Computed values

Task: estimate the GW (G0W0@r2SCAN) result for ZrPdSn (F-43m) (start: r²SCAN).
Answer: theoretical band gap 0.66 eV

Q: What does hybrid DFT (HSE06) give for Ca2(CN2)I2 (C2/m)?
A: The theoretical band gap is 4.94 eV.

Task: estimate the r2SCAN+rVV10 result for Cd3Te2S (P3m1).
Answer: theoretical band gap 0.55 eV

Task: estimate the hybrid DFT (HSE06) result for BaLa4Cu4FeO13 (P4/m).
Answer: theoretical band gap 0.00 eV

Q: What does hybrid DFT (HSE06) give for MnSb2O6 (P-31m)?
A: The theoretical band gap is 3.17 eV.
As measured, MnSb2O6 (P321) has a band gap of 1.78 eV (nanostructure, photoacoustic spectroscopy).

Q: What does hybrid DFT (HSE06) give for BaAlGe5O2N7 (P1)?
A: The theoretical band gap is 4.02 eV.

Task: estimate the hybrid DFT (HSE06) result for strontium selenogallate (SrGa2Se4) (Cccm).
Answer: theoretical band gap 2.81 eV

Task: estimate the hybrid DFT (HSE06) result for GaAlSb2 (P-4m2).
Answer: theoretical band gap 1.10 eV

Q: What does r2SCAN+rVV10 give for Y2PtSn (P4/mmm)?
A: The theoretical band gap is 0.00 eV.

Task: estimate the DFT (r2SCAN) result for RhSb (Pnma).
Answer: theoretical band gap 0.00 eV

Q: What does hybrid DFT (HSE06) give for Sr2Ca2As2O (I4/mmm)?
A: The theoretical band gap is 1.75 eV.

Task: estimate the DFT (r2SCAN) result for fergusonite LaNbO4 (C2/c).
Answer: theoretical band gap 4.32 eV
Experiment gives LaNbO4 (C2/c) an optical gap of 4.35 eV (from a fit that allows for excitons, at an unstated temperature, by diffuse reflectance, on a powder).

Task: estimate the hybrid DFT (HSE06) result for rock-salt barium telluride (Fm-3m).
Answer: theoretical band gap 2.34 eV

Q: What does hybrid DFT (HSE06) give for K2CuP (Cmcm)?
A: The theoretical band gap is 1.88 eV.

Task: estimate the hybrid DFT (HSE06) result for Na2ZnGeO4 (Pc).
Answer: theoretical band gap 4.56 eV

Q: What does hybrid DFT (HSE06) give for manganese tellurite (MnTeO3) (Pnma)?
A: The theoretical band gap is 4.03 eV.

Q: What does hybrid DFT (HSE06) give for Ba6Ca7H26 (C2/m)?
A: The theoretical band gap is 3.37 eV.

Q: What does an optimally tuned hybrid with spin-orbit coupling give for BaBi2O6 (P-31m)?
A: The theoretical band gap is 3.42 eV.
Experiment gives it an optical gap of 2.6 eV (diffuse reflectance).

Task: estimate the hybrid DFT (HSE06) result for BaCa2N2 (P-3m1).
Answer: theoretical band gap 2.08 eV

Q: What does hybrid DFT (HSE06) give for Sr4FeIrO8 (Cmmm)?
A: The theoretical band gap is 0.92 eV.

Task: estimate the hybrid DFT (HSE06) result for BaSc2(SeO3)4 (P-1).
Answer: theoretical band gap 5.61 eV

Task: estimate the hybrid DFT (HSE06) result for LiCo(PO4)(OH) (P-1).
Answer: theoretical band gap 4.04 eV

Task: estimate the hybrid DFT (HSE06) result for Mg2SiSe4 (Pnma).
Answer: theoretical band gap 3.07 eV

Task: estimate the hybrid DFT (HSE06) result for Cd2Sn2As3P (C2).
Answer: theoretical band gap 0.45 eV